Computed values

Crystal	Space group	Case	Functional	Remark	Result	experimental value
SnBiS	C2/m, No. 12	-	r2SCAN+rVV10	-	theoretical density 6.608 g cm⁻³; average nearest-neighbor distance 2.609 angstrom; unit-cell edge length a 15.31 angstrom; unit-cell parameter b 3.520 angstrom; lattice parameter c 7.379 angstrom; conventional unit cell angle β 114.6 degrees	-
TbOF	Cmme, No. 67	-	DFT (PBEsol)	-	theoretical density 9.133 g cm⁻³; average nearest-neighbor distance 2.291 angstrom; unit-cell edge length a 4.787 angstrom; unit-cell parameter b 4.834 angstrom; lattice parameter c 6.094 angstrom; average Tb-site bond length (9 nearest neighbors) 2.398 angstrom	TbOF (phase not stated): density = 7.89 g/cm³
PdF2	Pa-3, No. 205	-	HSE12s	-	calculated energy band gap 0.00 eV	-
Ca2PtNiO6	R-3, No. 148	-	DFT (PBEsol)	-	atomic volume 10.8 Å^3/atom	-
NaBaCoH6	F-43m, No. 216	-	PET-OMat-S (machine-learned potential)	-	atomic volume 12.4 Å^3/atom	-
BaSrCuP2	Cmc21, No. 36	-	SevenNet-l3i5 (machine-learned potential)	-	compression modulus 40 GPa	-
Hg3Zn3SSe5	P3m1, No. 156	(0001) biaxial strain, ε = +1.2%	Stillinger-Weber (force field)	-	atomic volume 25.2 Å^3/atom	-
NiZn2Cu4	R3m, No. 160	with the lattice vectors of NiAg2Cu4	DFT (PBEsol)	-	electronic density of states near the Fermi level (within about 0.2 eV) 0.473 states/eV per atom	-
BaBiAsO6	P312, No. 149	-	SevenNet-0 (machine-learned potential)	without LO-TO splitting	top zone-centre optical mode 606 1/cm	-
Cu4Al2InBS8	C2, No. 5	(001) biaxial strain, ε = -0.5%	TM	-	CBM effective mass 0.24 m_e	-
YBr3	P63/m, No. 176	with the lattice vectors of CeBr3	DFT (r2SCAN)	-	CBM effective mass 1.50 m_e	-
CO2 phase III	-	under an applied pressure of 6 GPa	rev-vdW-DF2	-	hole eff. mass (directional harmonic avg.) 2.078 m_e	-
Hf3SiO	Cmcm, No. 63	applied [100]–[010] shear of +2.25%	DFT (PBEsol)	-	calculated energy band gap 0.00 eV	-
CoNiAgCu	Pmm2, No. 25	-	DFT (LDA)	doubtful: it includes the strain energy of another functional's geometry	heat of formation 0.31 eV per atom	-
C7H4Br2Se	P21/m, No. 11	-	MS-PBEl	-	CBM effective mass 1.34 m_e	-
AuBGeS4	I-4, No. 82	with the lattice vectors of AgBGeS4	DFT (PBEsol)	-	hole eff. mass (directional harmonic avg.) 1.547 m_e; G_VRH 19.41 GPa; Young's modulus (Voigt–Reuss–Hill average) 52.55 GPa; elastic tensor component C11 86.42 GPa; elastic tensor component C12 33.72 GPa	-
CrPt3As2	Ibam	-	hybrid DFT (HSE06)	not the ground state; doubtful: it includes the strain energy of another functional's geometry	heat of formation -0.17 eV per atom	-
ordered In0.8Ga0.2N	I-4, No. 82	(001) biaxial strain, ε = +2.4%	GFN1-xTB (tight binding)	-	strain energy 6.136 meV per atom; average in-plane normal stress (+ tensile, − compressive) 2.499 GPa	-
CsGdO2	P63/mmc, No. 194	(0001) biaxial strain, ε = +4.5%	TM	-	largest single-site spin moment (m_max) 6.747 μB; strain energy 44.67 meV per atom; average in-plane normal stress (+ tensile, − compressive) 8.266 GPa	-
Zn2SnSiSb4	I-4, No. 82	-	DFT (r2SCAN)	-	heat of formation -0.06 eV per atom	-
E-phase TiNiSi	-	ε_[100] = -1%, uniaxial	DFT (r2SCAN)	-	electronic density of states near the Fermi level (within about 0.4 eV) 0.480 states/eV per atom; strain energy 1.094 meV per atom; σ (uniaxial, tension positive) -2.520 GPa	-
FeMg6Ge2	P-62m, No. 189	(11-20) biaxial strain, ε_∥ = -4.5%, ε_⊥ = 0	BEEF-vdW	-	magnetic moment 0.17 μB per atom	-
SrPbNb4O12	P2/m, No. 10	-	DFT (PBEsol)	-	atomic volume 13.3 Å^3/atom	-
C8H4N2S2	P21/c	at 4 GPa	DFT (LDA)	-	hole eff. mass (directional harmonic avg.) 1.800 m_e	-
HfTiPt9In	I4/mmm	at 2 GPa	DFT (r2SCAN)	-	electronic density of states near the Fermi level (within about 0.4 eV) 0.388 states/eV per atom	-
V2FeNi3	P4/mmm, No. 123	-	LDA+SOC	-	magnetic moment 0.48 μB per atom	-
C18H8N4O2	C2/m, No. 12	under an applied pressure of 0.5 GPa	r2SCAN+D3(BJ)	-	calculated energy band gap 1.65 eV	-
BaMnOsO6	P312, No. 149	(0001) biaxial strain, ε = -3%	DFT (r2SCAN)	-	unit-cell edge length a 4.953 angstrom; lattice parameter c 5.929 angstrom; theoretical density 6.307 g cm⁻³; average nearest-neighbor distance 1.968 angstrom; d_min(Os–first shell) 1.917 angstrom; maximum distance from Os to its first-shell neighbors 1.917 angstrom	-
Al3NO7	R3m	-	DFT (PBEsol)	doubtful	CBM effective mass 7.15 m_e	-
SbPTe3	C2/m, No. 12	-	r2SCAN+D3(BJ)	-	theoretical density 5.846 g cm⁻³; average nearest-neighbor distance 2.731 angstrom; unit-cell edge length a 14.59 angstrom; unit-cell parameter b 4.080 angstrom; lattice parameter c 10.30 angstrom; conventional unit cell angle β 97.12 degrees	-
stannite Cu2HgGeS4	I-42m, No. 121	-	HSE12+SOC	-	atomic volume 20.1 Å^3/atom	volume = 19.84 Å³/atom (diffraction)
CeNi2P2	I4/mmm, No. 139	(100) biaxial strain, ε = -1.6%	r2SCAN-L	doubtful: the average over energy may be far from the value at the Fermi level itself, and can even change the other way	electronic density of states near the Fermi level (within about 0.2 eV) 1.006 states/eV per atom	-